HSE predicts that spinel GeCu2O4 (I41/amd) (remark: not the ground state) has a calculated maximum gap around the Fermi energy of 2.965 eV, a calculated HOMO-LUMO energy gap ΔEHL of 2.965 eV and a max. atomic spin moment ms of 0.761 Bohr magnetons. When it is measured, the ordered moment is 0.89 μB (for Cu, 2 K, neutron powder diffraction).
CAM-B3LYP predicts that Cu₁₀In₅B₅Se₁₈Br₂ (P1) (large pair separation) has a calculated maximum gap around the Fermi energy of 3.721 eV and a calculated HOMO-LUMO energy gap ΔEHL of 3.721 eV.